Calculated properties

PET-OMat-S (machine-learned potential) run on PdPt5Cu2 (I4/mmm) finished: formation energy from the elements = -0.11 eV/atom
r2SCAN meta-GGA run on tetragonal LiCa2NTe (No. 123) finished: unit-cell edge length a = 4.888 Å, lattice parameter c = 4.269 Å, theoretical density = 3.724 g cm⁻³, avg. NN distance rNN = 2.480 Å
RPA@r2SCAN run on tetragonal TiAgAl2 (No. 99) finished: formation energy from the elements = -0.10 eV/atom
DSH run on tetragonal BaZrN2 (No. 129) finished: theoretical band gap Eg = 2.35 eV; vs measured: band gap 1.97 eV (polycrystal, optical absorption edge)
DFT (PBEsol) run on rhombohedral PbCrF6 (No. 148) finished: formation energy from the elements = -2.43 eV/atom
SevenNet-0 (machine-learned potential) run on rhombohedral PdAlO2 (No. 166) finished: lowest optical phonon frequency at Γ (imaginary shown as negative) = 110.2 cm^-1
DFT-LDA run on cubic K2YO6I (No. 225) finished: Hill-averaged Poisson ratio = 0.245, polycrystalline longitudinal elastic wave velocity vl = 7.127 km s⁻¹, isotropic aggregate VS = 4.142 km s⁻¹, Debye characteristic temperature from elastic data = 569.8 K
PET-OMAD-S (machine-learned potential) run on monoclinic Cs2Al2P2S (No. 12) finished: formation energy from the elements = -0.81 eV/atom
HSE06+D3 run on ScCl3 (R-3) finished: atomic volume = 27.0 Å^3/atom; vs measured: volume 26.11 Å³/atom (293 K, diffraction)
r2SCAN meta-GGA run on orthorhombic CaHfO3 (No. 63) finished: theoretical band gap Eg = 3.63 eV
DFT (PBEsol) run on orthorhombic In3AsSb2 (No. 44) finished: formation energy from the elements = -0.10 eV/atom
DFT (PBEsol) run on tetragonal TiVCu2Ge4 (No. 99) finished: single-crystal elastic constant C33 = 213.0 GPa, single-crystal elastic constant C44 = 97.09 GPa, Hill-averaged Poisson ratio = 0.246, polycrystalline longitudinal elastic wave velocity vl = 5.769 km s⁻¹, isotropic aggregate VS = 3.350 km s⁻¹, Debye characteristic temperature from elastic data = 457.9 K
AFQMC run on MgTe (F-43m) finished: bulk elastic modulus = 40 GPa
r2SCAN+D3(BJ) run on AuAsSe (Cm), on the lattice of AuAsTe finished: theoretical band gap Eg = 0.00 eV
PBE0 run on tetragonal Cs2IF (No. 123) finished: theoretical band gap Eg = 5.94 eV
MACE-MPA-0 (machine-learned potential) run on HfTi3CN2 (Imm2) (remark: without LO-TO splitting) finished: ω_max(Γ) = 612 cm^-1
HSE06+D3(BJ) run on 1T-TiTe2 (No. 164), +1% strain applied along the [1-100] axis finished: density of electronic states g(E) within roughly 0.2 eV on either side of the Fermi level = 0.321 states/eV per atom, average Fermi velocity = 5.307 10⁵ m/s, elastic strain energy = 0.739 meV per atom, uniaxial tensile stress (negative in compression) = 0.979 GPa
SCAN0 run on Y2GeO5 (Cmc21), +2% biaxial strain in the (001) plane, other dimensions held finished: theoretical band gap Eg = 4.84 eV
PET-MAD-S 1.6 (machine-learned potential) run on tetragonal ordered Zr0.5Ti0.5PdCuAl (No. 115) finished: bulk elastic modulus = 144 GPa
r2SCAN meta-GGA run on tetragonal CoSn2 (No. 140), uniaxially strained by +2.4% along [100], zero transverse strain finished: lowest optical phonon frequency at Γ (imaginary shown as negative) = 94.72 cm^-1
DFT (PBEsol) run on Ba2AlAsO6 (Fm-3m) finished: CBM effective mass = 0.17 m₀
PET-OMAD-S (machine-learned potential) run on LaAuO2 (R-3m), at 8 GPa (remark: doubtful: it relaxed to a cell whose proportions differ from the given one's by over 8%) finished: atomic volume = 17.6 Å^3/atom
r2SCAN+D3(BJ) run on monoclinic HfRuI2Br4 (No. 12) (remark: doubtful) finished: theoretical band gap Eg = 1.52 eV
HSE06 hybrid DFT run on monoclinic La4N2Te3 (No. 15), cell parameters taken from La4N2Se3 finished: avg. NN distance rNN = 2.580 Å, average first-shell bond length around the Te site = 3.471 Å